{"formula": "trigonal Y₃NiIn₂Ga₃", "sg": "P31m, trigonal", "case": "zinc replacing gallium, 1 in 9", "xc": "MACE-MPA-0 (machine-learned potential)", "energy of substitution [eV]": 0.37}
{"formula": "cubic Ca₃AlO", "sg": "Pm3̄m, cubic", "xc": "DFT (r2SCAN)", "a [Å]": 4.831, "D_calc [g/cm³]": 2.404, "mean nearest-neighbour (NN) spacing [Å]": 2.616, "average distance from Al to its 12 nearest neighbors [Å]": 3.416}
{"formula": "(100)-oriented orthorhombic FePd₃Cu surface", "sg": "Cmcm, orthorhombic", "case": "5.8 Å film", "xc": "DFT (r2SCAN)", "mean nearest-neighbour (NN) spacing [Å]": 2.555, "film thickness measured between the outermost atomic centers [Å]": 3.981, "smallest interatomic separation [Å]": 2.517}
{"formula": "(100)-oriented tetragonal UNCl surface", "sg": "P4/nmm, tetragonal", "case": "3.8 Å film", "xc": "MACE-MPA-0 (machine-learned potential)", "surface energy γ [J/m²]": 0.42}
{"formula": "(010)-oriented orthorhombic KNaPdS₂ surface", "sg": "Cmc2₁, orthorhombic", "case": "11.0 Å film", "xc": "hybrid DFT (HSE06)", "computed VBM–CBM gap [eV]": 1.28}
{"formula": "AcOBr", "sg": "P4/nmm", "experiment": "volume 22.62 Å³/atom (diffraction)", "xc": "MACE-MPA-0 (machine-learned potential)", "cell volume per atom [Å³/atom]": 23.3}
{"formula": "monoclinic SrYF₅", "sg": "C2/m, monoclinic", "xc": "DFT (r2SCAN)", "cell volume per atom [Å³/atom]": 19.7}
{"formula": "tetragonal La₂ZrRh₄Sb₃", "sg": "P4̄m2, tetragonal", "case": "neutral missing lanthanum atom, 30-atom cell", "xc": "DFT (r2SCAN)", "mean outward relaxation of the nearest neighbours around the defect [Å]": -0.011, "largest displacement magnitude among host-lattice atoms [Å]": 0.115}
{"formula": "tetragonal Y₃ScPt₁₂", "sg": "P4/mmm, tetragonal", "case": "zirconium replacing yttrium (site 2 of 2), 1 in 6", "xc": "vdW-DF2", "remark": "doubtful: it includes the strain energy of another functional's geometry", "energy of substitution [eV]": 0.17}
{"formula": "CuH", "sg": "P63mc", "case": "(11-20) surface, 8.5 Å film", "xc": "rSCAN", "conduction band minimum below the vacuum level [eV]": 3.74}
{"formula": "monoclinic CdZn₅S₅Se", "sg": "Cm, monoclinic", "case": "neutral missing sulfur atom (site 1 of 5), 36-atom cell", "xc": "DD-PBE0", "computed max. energy gap near E_F [eV]": 2.513, "computed energy of the lowest unoccupied state relative to the highest occupied state [eV]": 2.513}
{"formula": "tetragonal TiCuGeSi", "sg": "P4/nmm, tetragonal", "xc": "r²SCAN+rVV10", "density of electronic states g(E) within roughly 0.2 eV on either side of the Fermi level [states/eV per atom]": 0.490}
{"formula": "B2 RuSi", "case": "platinum replacing silicon, 1 in 16", "xc": "DFT (LDA)", "remark": "doubtful: it includes the strain energy of another functional's geometry", "energy of substitution [eV]": 2.54}
{"formula": "orthorhombic Ba₂In₅Al₃", "sg": "C222, orthorhombic", "case": "tin replacing aluminum (5-fold site), 1 in 9", "xc": "SG4", "density of electronic states g(E) within roughly 0.4 eV on either side of the Fermi level [states/eV per atom]": 0.334}
{"formula": "rhombohedral Cd₄HgS₂Se₃", "sg": "R3m, rhombohedral", "xc": "DFT (r2SCAN)", "enthalpy of formation [eV atom⁻¹]": -0.66}
{"formula": "Ag5Cu4", "sg": "P-3m1", "xc": "EAM (force field)", "VRH shear modulus G [GPa]": 41.23, "VRH Young's modulus [GPa]": 111.9, "elastic modulus C11 [GPa]": 216.7, "elastic modulus C12 [GPa]": 108.3, "elastic modulus C13 [GPa]": 85.21, "elastic modulus C33 [GPa]": 191.9}
{"formula": "Ga₄N₃P", "case": "(11-20) film, about 8 Å thick (on the ordered crystal's own axes)", "xc": "hybrid DFT (HSE06)", "computed minimum vertical band gap [eV]": 1.265}
{"formula": "tetragonal La₇Bi₃N₂", "sg": "I4/mmm, tetragonal", "case": "phosphorus replacing bismuth (9-fold site), 1 in 6", "xc": "DFT (r2SCAN)", "a [Å]": 5.059, "unit cell dimension c [Å]": 26.66, "per-atom volume change ΔV/V_0 [%]": -1.937}
{"formula": "orthorhombic ZrS₂", "sg": "Cmc2₁, orthorhombic", "xc": "r²SCAN+D3(BJ)", "cell volume per atom [Å³/atom]": 23.0}
{"formula": "monoclinic Au₈CuSn₂", "sg": "C2/m, monoclinic", "xc": "SG4", "remark": "doubtful: it includes the strain energy of another functional's geometry", "enthalpy of formation [eV atom⁻¹]": -0.05}
{"formula": "SrZn2Ge2", "sg": "P4/nmm", "xc": "rev-vdW-DF2", "density of electronic states g(E) within roughly 0.2 eV on either side of the Fermi level [states/eV per atom]": 0.250}
{"formula": "(100)-oriented tetragonal ThRuSi₃ surface", "sg": "I4mm, tetragonal", "case": "6.3 Å film", "xc": "MS1", "vacuum work function [eV]": 3.97}
{"formula": "NbRhPtCu", "sg": "I-4m2", "xc": "PET-MAD-S 1.6 (machine-learned potential)", "lowest zone-center optical phonon frequency (negative if imaginary) [1/cm]": 132.8}
{"formula": "tetragonal Fe₄Al₃B₂", "sg": "P4/mmm, tetragonal", "case": "tin replacing aluminum (next to 2 Al, 4 B and 8 Fe), 1 in 12", "xc": "HSEsol", "density of electronic states g(E) within roughly 0.4 eV on either side of the Fermi level [states/eV per atom]": 0.169}